1. CdCrO4 (Pmn2_1, no. 31): r²SCAN+U volume 13.5 Å3/atom; vs expt.: CdCrO4 (Cmcm): volume 14.29 Å³/atom (diffraction)
2. Sn2P2Se6 (R-3): r²SCAN+rVV10 volume 27.3 Å3/atom; vs expt.: Sn2P2Se6 (P21/c): volume 25.25 Å³/atom (diffraction)
3. Ti3Al2Bi (P4/nmm, no. 129): DFT (r2SCAN) volume 20.1 Å3/atom
4. La32PdTe23 (I-4, no. 82), NM calculation: r²SCAN+rVV10 volume 31.4 Å3/atom